Calculated properties

PET-OMat-S (machine-learned potential) predicts that AuGeN (space group P63mc, #186) (remark: doubtful: it relaxed to a cell whose proportions differ from the given one's by over 8%) has a formation energy per atom of 0.30 eV/atom.
r2SCAN predicts that TiWN2 (space group P-6m2, #187) (P-6m2 atomic arrangement with 8% mixed pairs) has a density of states within about 0.4 eV of the Fermi energy of 0.526 states/eV per atom.
PBEsol gives RuWO5 (space group I4mm, #107) an average volume per atom of 16.8 Å^3/atom.
PBEsol predicts that ordered Al0.5Ga0.5P (space group P-4m2, #115) (-3% isotropic strain within the (001) plane) has a length of lattice vector a of 3.744 angstrom, a c-axis length of 16.80 angstrom, a D_calc of 3.357 g/cm³, a mean nearest-neighbor separation of 2.336 angstrom, a minimum first-shell distance around P of 2.331 angstrom and a distance from phosphorus to the furthest atom in its first coordination sphere of 2.344 angstrom.
LDA predicts that Cd5HgTe6 (space group P3m1, #156) (remark: doubtful: the gap is so narrow that the bands may be inverted) has an electron effective mass m* of 0.03 m0.
PBE gives RuCoPtAl3 (space group P4mm, #99) a magnetization M of 0.05 μB/atom.
LDA gives GaBP2 (space group P3m1, #156) (+1% isotropic strain within the (0001) plane) a lowest optical phonon frequency at Γ (imaginary shown as negative) of 118.9 cm^-1.
PET-MAD-S 1.6 (machine-learned potential) predicts that PbZrO3 (space group Pm-3m, #221) (at 5 GPa) has an average volume per atom of 14.0 Å^3/atom. In experiments on PbZrO3 (Pbam) at ambient pressure, the volume is 14.25 Å³/atom (300 K, diffraction).
PW91 gives LiTlGe (space group P63mc) an average volume per atom of 22.9 Å^3/atom.
MACE-MPA-0 (machine-learned potential) predicts that Ta2HfN3 (space group P-6) has a formation energy per atom of -1.19 eV/atom.
PBEsol predicts that BiGaN2 (space group P3m1) (on the lattice of InGaN2) has a mean nearest-neighbor separation of 1.960 angstrom and a ⟨d_NN⟩ (Bi site, 4-fold coordination) of 2.235 angstrom.
PBEsol predicts that ZrSnTe4 (space group I-4, #82) has a formation energy per atom of -0.22 eV/atom.
PBE+D3(BJ) predicts that CdSe (space group P-6m2, #187) has a density of states within about 0.4 eV of the Fermi energy of 0.333 states/eV per atom and an energy relative to wurtzite of 246.9 meV per atom.
HSE06@PBE gives wolframite-type GaTaO4 (space group P2/c) a calculated band gap E_g of 5.28 eV. When it is measured, the band gap is 4.61 eV (powder, diffuse reflectance).
r2SCAN gives beta-tridymite SiO2 a length of lattice vector a of 5.236 angstrom, a c-axis length of 8.542 angstrom, a D_calc of 1.968 g/cm³, a mean nearest-neighbor separation of 1.603 angstrom, a minimum first-shell distance around O of 1.602 angstrom and a distance from oxygen to the furthest atom in its first coordination sphere of 1.603 angstrom. When it is measured, a = 5.052, c = 8.27 Å (diffraction) and the density is 2.2 g/cm³ (high tridymite, given as specific gravity).
PBE gives SiSn (space group C2/c) (-1% biaxial strain in the (001) plane) a length of lattice vector a of 8.494 angstrom, a unit-cell parameter b of 8.490 angstrom, a c-axis length of 7.306 angstrom, a D_calc of 4.496 g/cm³, a mean nearest-neighbor separation of 2.497 angstrom and a minimum first-shell distance around Si of 2.378 angstrom.
PET-OMat-S (machine-learned potential) predicts that Co2Cu (space group I4/mcm) has a lowest optical phonon frequency at Γ (imaginary shown as negative) of -43.35 cm^-1.
PBEsol gives Cs2SiP2 (space group Ibam) (-1.5% uniaxial strain along [010]) a harmonic mean of the directional hole effective masses of 0.701 m0, an energy difference ΔE with respect to the unstrained lattice of 0.743 meV per atom and a uniaxial stress (+ tensile, − compressive) of -0.497 GPa.
PBE+D3(BJ) gives 1T-SnSSe a length of lattice vector a of 3.755 angstrom, a c-axis length of 5.910 angstrom, a D_calc of 5.287 g/cm³, a mean nearest-neighbor separation of 2.643 angstrom, a minimum first-shell distance around Sn of 2.615 angstrom and a distance from tin to the furthest atom in its first coordination sphere of 2.699 angstrom.
GFN1-xTB (tight binding) gives ordered Si0.5Ge0.5 (space group P1, #1) (at 5 GPa) a lowest optical phonon frequency at Γ (imaginary shown as negative) of 72.56 cm^-1.
LDA gives CdSnBr6 (space group R3, #146) an electron effective mass m* of 0.41 m0.
PBE predicts that RuBiFe2O6 (space group R3, #146) (at 3 GPa) has a density of states within about 0.2 eV of the Fermi energy of 0.549 states/eV per atom, a DOS spin polarization near E_F of -87.09 % and a maximum local spin moment of 3.613 Bohr magnetons.
PET-MAD-S 1.6 (machine-learned potential) gives AlN (space group Fm-3m) an average volume per atom of 8.2 Å^3/atom. Experimentally, AlN (P63mc) has a volume of 10.43 Å³/atom (diffraction).
SevenNet-l3i5 (machine-learned potential) predicts that Na2SrTa2Te7 (space group I4/mmm, #139) has a lowest optical phonon frequency at Γ (imaginary shown as negative) of -50.55 cm^-1.